Computed values

compound	space group	case	functional	calculated smallest direct gap [eV]	experimental value
tetragonal ordered Hf0.5Ti0.5O2	P-42_1m	+4.5% shear strain between [100] and [001]	DFT (PBE)	2.443	-
monoclinic ordered AlP0.75As0.25	Pm	+0.75% biaxial strain in the (100) plane	WC	1.327	-
chalcopyrite CuGaS2	I-42d	-1.2% biaxial strain in the (100) plane	DFT (PBEsol)	0.748	unstrained CuGaS2 (chalcopyrite, I-42d): band gap = 2.43 eV (direct)
monoclinic ordered Mg0.5Zn0.5O	Pm	+0.5% biaxial strain in the (001) plane	DFT (PBE)	2.167	Mg0.5Zn0.5O (alloy, P63mc): band gap = 4.5 eV (film)
tetragonal NaMgAs	P4/nmm	+1.5% uniaxial strain along [001], other dimensions held	LDA+SOC	0.629	-
orthorhombic ordered W0.5Mo0.5Te2	Pmmn	+1.5% uniaxial strain along [001]	HSE06@PBE	1.295	-
trigonal InGa3Al2N6	P3m1	-	HSE06@PBE	1.975	-
monoclinic Y2GeSiO7	Cm	+1% biaxial strain in the (010) plane, other dimensions held	DFT (r2SCAN)	4.893	-